Calculations on ZrHf2B6 (space group P6/mmm) with LDA yield a formation energy of -1.1 eV per atom.
Calculations on fluorite-type PtSn2 with HSE03 yield a calculated band gap of 0.0 eV.
With MVS, we obtain for Pb2CrO4 (space group I4/mmm) a density of states within about 0.2 eV of the Fermi level of 0.362 states/eV per atom, a spin polarisation near the Fermi level of 96.92 % and a largest spin moment on one atom of 2.252 μB.
Calculations on Sr2Al3 (space group Fdd2) with HSE06 yield a volume of 28 Å³ per atom.
Calculations on ScPdCu2Ni2 (space group Imm2) with PBEsol yield a bulk modulus of 171 GPa.
Calculations on ScInPbCl6 (space group P312) with HSE06 yield a density of 3.220 g/cm³, a mean distance to the nearest neighbour of 2.631 Å, a lattice constant a of 7.127 Å, a lattice constant c of 6.795 Å and a mean distance from the Cl site to its first shell of neighbours of 2.503 Å.
Calculations on HfIr2Cu (space group P4/mmm) with PBEsol yield a lowest optical phonon at the zone centre (negative if imaginary) of 116.9 cm⁻¹.
Calculations on Au2In3Sb (space group P-4m2) with PET-OMat-S (machine-learned potential) (remark: without LO-TO splitting) yield a highest zone-center phonon of 131 cm⁻¹.
Calculations on KLuTe2 (space group R-3m) with SevenNet-l3i5 (machine-learned potential) yield a volume of 35 Å³ per atom.
With PET-OMat-S (machine-learned potential), we obtain for ScGa2Al2N5 (space group R3m) a lowest optical phonon at the zone centre (negative if imaginary) of 73.30 cm⁻¹.
Calculations on ordered Cs0.5Rb0.5Te (space group Pmc2_1) (+2% equibiaxial strain in (001)) with DD-r²SCANH yield a calculated band gap of 2.5 eV.
Calculations on BaMgBiF (space group P4/nmm) with r2SCAN yield a bulk modulus of 40 GPa.
Calculations on CsCl (space group P63/mmc) with AFQMC yield a cohesive energy of 3.313 eV/atom. In experiments on CsCl (Pm-3m), the cohesive energy is 3.35 eV per atom (from formation heats).
With PET-MAD-S 1.6 (machine-learned potential), we obtain for Sr2MgSe3 (space group Immm) a formation energy of -2.0 eV per atom.
Calculations on K4HCl2Br (space group P2/m) with r2SCAN yield a formation energy of -1.7 eV per atom.
With PBEsol, we obtain for TiS (space group P6_3/mmc) a resistivity from phonons at 300 K (along c) of 32.21 μΩ cm, an electron-phonon coupling constant λ of 0.423 and an electrons' mean free path at 300 K of 5.229 nm.
Calculations on HfZr2Co3Zn3In3 (space group Imm2) (+0.5% equibiaxial strain in (001)) with HSE06 yield an energy relative to the unstrained cell of 0.252 meV/atom and a mean in-plane stress, positive in tension of 0.489 GPa.
With r²SCAN+SOC, we obtain for Hf5Sc3In (space group Fmm2) (remark: doubtful: it includes the strain energy of another functional's geometry) a formation energy of 0.0 eV per atom.
With r2SCAN, we obtain for YRh3Al2 (space group P6/mmm) (constrained to the YCu3Al2 lattice) a mean distance to the nearest neighbour of 2.580 Å and a mean distance from the Rh site to its 8 nearest neighbours of 2.557 Å.
With HSEsol, we obtain for LaRh2In3 (space group P6/mmm) a calculated band gap of 0.0 eV.
With PET-OMAD-S (machine-learned potential), we obtain for MgGeO3 (space group R32) an elastic constant C44 of 94.93 GPa, a Poisson's ratio (Hill average) of 0.273, a longitudinal speed of sound in a polycrystal of 7.899 km/s, a transverse speed of sound in a polycrystal of 4.413 km/s and an elastic Debye temperature of 685.9 K. In the lab, MgGeO3 (ilmenite structure, R-3) shows a longitudinal speed of sound of 7.97 km/s (polycrystal) and a transverse speed of sound of 4.21 km/s (polycrystal).
Calculations on TiSi3C4 (space group Pmm2) with LDA yield a formation energy of -0.1 eV per atom.
With Stillinger-Weber (force field), we obtain for Cd2Zn5Te7 (space group R3m) a volume of 30 Å³ per atom.
Calculations on NiPdZn10 (space group C2/m) with PBEsol yield a lowest optical phonon at the zone centre (negative if imaginary) of 89.74 cm⁻¹.
Calculations on TaW2Ru (space group Pm) with r2SCAN yield a density of states within about 0.2 eV of the Fermi level of 0.825 states/eV per atom, a mean Fermi velocity of 4.102 10⁵ m/s, a Drude plasma energy (mean over directions) of 5.756 eV and a resistivity times mean free path, ρλ (mean over directions) of 8.043 10⁻¹⁶ Ω m².
With PET-OMAD-S (machine-learned potential), we obtain for Sc6In2CN (space group Fm-3m) a shear modulus (Hill average) of 82.83 GPa, a Young's modulus (Hill average) of 196.2 GPa, a highest zone-centre vibration of the computed cell of 524.2 cm⁻¹, an energy of mixing from Sc3InN and Sc3InC in the Pm-3m structure of -12.13 meV/atom, a Poisson's ratio (Hill average) of 0.184 and a longitudinal speed of sound in a polycrystal of 6.593 km/s.
With HSE06, we obtain for rutile GeO2 (space group P4_2/mnm) ([001], [110] shear strain component = +4.5%) (remark: without LO-TO splitting) a highest zone-center phonon of 869 cm⁻¹. In the lab, unstrained GeO2 (rutile, P42/mnm) shows a highest zone-centre phonon of 870 cm⁻¹ (single crystal, nonpolarized backscattering Raman).
Calculations on MgHg2ZnTe4 (space group Pmm2) (constrained to the CdHg2ZnTe4 lattice) with HSE06 yield a calculated band gap of 1.1 eV.
Calculations on Mg2SbN (space group R-3m) (constrained to the Mg2BiN lattice) with r2SCAN yield a lowest optical phonon at the zone centre (negative if imaginary) of 42.43 cm⁻¹.
Calculations on ZrO2 (space group Pca2_1) (-0.5% equibiaxial strain in (010)) with r2SCAN yield a static dielectric constant of 25. When unstrained ZrO2 (phase not stated) is measured, the static permittivity is 25 (approximate value).
With LDA, we obtain for SrOs2O6 (space group P-31m) a lowest optical phonon at the zone centre (negative if imaginary) of 96.68 cm⁻¹.
Calculations on SrScZn4 (space group Pmmm) (constrained to the CaScZn4 lattice) with PET-OMat-S (machine-learned potential) yield a lowest optical phonon at the zone centre (negative if imaginary) of 82.58 cm⁻¹.